Calculated properties

LiPd3In in Pm-3m, no. 221 by r²SCAN → calculated band gap 0.0 eV
RbLiCoH5 in Pmmm, no. 47 by HSE06 → calculated band gap 2.3 eV
NaLiPdS2 in Imm2, no. 44 by r²SCAN → calculated band gap 0.9 eV
TlInS2 in I4/mcm by HSE06+D3 → calculated band gap 1.3 eV; vs lab value: TlInS2 (C2/c): band gap 2.2 eV (indirect)
NbSF3 in Imm2, no. 44 by HSE06 → calculated band gap 3.6 eV
Na3NdBi2 in P-3m1, no. 164 by r2SCAN+rVV10 (remark: 4f levels left out) → calculated band gap 0.5 eV
CaCeV2O8 in I-4m2 by r2SCAN+rVV10 → calculated band gap 2.0 eV
Sr2Ca2SnSe5 in C2, no. 5 by HSE06 → calculated band gap 2.4 eV
KCdSn in P63/mmc, no. 194 by r2SCAN+rVV10 → calculated band gap 0.0 eV
NaLuSi in F-43m, no. 216 by GW (G0W0@r2SCAN) → calculated band gap 1.2 eV
Rb2HgF4 in I4/mmm by HSE06 → calculated band gap 3.6 eV
RbTi2O2F5 in Pmmm by r²SCAN → calculated band gap 2.9 eV
2H-tungsten telluride in P63/mmc, no. 194 by r2SCAN+D4 → calculated band gap 1.0 eV; vs lab value: WTe2 (1T'): band gap 0.06 eV (monolayer, film, epitaxial, approximate, spin-orbit gap, STS and ARPES)
SrGaCl3 in R3c, no. 161 by HSE06 → calculated band gap 4.7 eV
KNaAs2H4 in I4/mcm, no. 140 by DD-r2SCANH with spin-orbit coupling → calculated band gap 3.7 eV
Cs2MnVBr6 in Fm-3m by HSE06 → calculated band gap 3.1 eV
PbPtF4 in I4/mcm, no. 140 by HSE06 → calculated band gap 3.6 eV
TlLaTeO6 in P312, no. 149 by HSE06 → calculated band gap 3.7 eV
Li2CdZnSb2 in P-4m2, no. 115 by HSE06 → calculated band gap 0.9 eV
stannite Cu2ZnSiTe4 in I-42m, no. 121 by HSE06 → calculated band gap 1.0 eV; vs lab value: band gap 1.47 eV (tetragonal)
CaMgZr2N4 in R-3m, no. 166 by HSE06 → calculated band gap 1.7 eV
CsTlBi2S4 in P2/m by HSE06 → calculated band gap 1.6 eV
NiBi3 in Pnma by r²SCAN → calculated band gap 0.0 eV; vs lab value: band gap 0 eV (orthorhombic, a metal, no gap)
Li3CoF5 in P21, no. 4 by r2SCAN+U → calculated band gap 4.0 eV
LiY2RuI2 in P-3m1, no. 164 by r2SCAN+rVV10 → calculated band gap 0.0 eV
Na2CaB2O5 in C2, no. 5 by HSE06 → calculated band gap 4.6 eV
VO2F in Cc by HSE06 → calculated band gap 3.0 eV
zinc aluminum selenide in Pmm2, no. 25 by r²SCAN → calculated band gap 1.7 eV; vs lab value: ZnAl2Se4 (I-4): band gap 3.52 eV (13 K, optical energy gap)
NaB2AsO6 in R-3, no. 148 by HSE06 → calculated band gap 5.8 eV
LiLuO2 in R-3m, no. 166 by HSE06 → calculated band gap 6.1 eV
CsIO3 in R3m by r²SCAN → calculated band gap 3.5 eV; vs lab value: band gap 4.2 eV (powder)
gamma-cuprous iodide in F-43m, no. 216 by DD-r2SCANH with spin-orbit coupling → calculated band gap 2.9 eV; vs lab value: band gap 3.1 eV (approximate value)